Simulation summary

compound & space group & case & method & result & expt. \\
\hline
ScAu2 & I4/mmm & - & r2SCAN+rVV10 & formation energy -0.9 eV per atom & formation enthalpy = -250.2 kJ/mol (high-temperature direct synthesis calorimetry) \\
LuYO3 & P63/mmc & - & r²SCAN & volume 15 Å³ per atom & - \\
Nb5Si4 & P4_12_12 & (110) surface plane & the study of adsorption in HSE06+D4 (starting from r2SCAN's structures) & adsorption energy of O by HSE06+D4 -1.97 eV & - \\
Zr2IrAl3 & P6_3/mmc & - & r²SCAN & magnetic moment 0.2 μB per atom & - \\
Ti4AlC3 & P63/mmc & (0001) surface & r²SCAN & surface energy 2.1 J/m² & - \\
BaMg3O4 & Pm-3m & - & r²SCAN & density 4.19 g/cm³; energy above competing phases 712 meV/atom; cohesive energy 4.52 eV/atom & - \\
Ga31O45(BO3) & R3 & - & B3LYP & theoretical band gap 4.4 eV & - \\
Fe5B2 & Cmmm & interstitial carbon & r²SCAN & binding energy of one added C atom -1.29 eV; volume that one added C atom takes up 7.9 Å³; change of the cell's net moment with one C atom added 0.03 μB & - \\
MgCd4O5 & I-4 & - & r²SCAN & formation energy -1.5 eV per atom & - \\
Er2Ni3In5 & Cmc2_1 & - & r²SCAN & shear modulus 31 GPa; Young's modulus 85 GPa & - \\
AgMg2GaTe4 & I-4 & - & HSE06 & magnetic moment 0.0 μB per atom & - \\
La2Bi4O9 & C2 & - & r2SCAN+rVV10 & bulk modulus 87 GPa & - \\